Simulation summary

rhombohedral AlFeLa₂O₆ (R3̄, no. 148)
functional: CHGNet 0.3.0 (machine-learned potential)
remark: not the ground state
V/N: 12 Å³/atom

A-type O₃Y₂, biaxial ε_∥ = +2%, (112̄0) plane
functional: PBE
V/N: 14 Å³/atom
expt.: unstrained O3Y2 (Ia-3): volume 14.89 Å³/atom (diffraction)

Ti4Al2CN (P-3m1)
functional: WC
V/N: 13 Å³/atom

tetragonal ordered Sc₀.₅Ga₀.₅N (P4/mmm, no. 123)
functional: PBEsol
V/N: 10 Å³/atom

tetragonal BaTiO3 (P4mm)
functional: PBE
V/N: 14 Å³/atom
expt.: volume 12.86 Å³/atom (diffraction)

monoclinic Pt₂SSeTe₂ (Pm, no. 6), biaxial ε_∥ = -2%, (001) plane
functional: r²SCAN+rVV10
V/N: 21 Å³/atom

tetragonal InLiO₂
functional: PBE
V/N: 11 Å³/atom

monoclinic ordered Sn₀.₅Si₀.₅S₂ (P2/m, no. 10)
functional: PET-OMAD-S+D3(BJ) (machine-learned potential)
V/N: 19 Å³/atom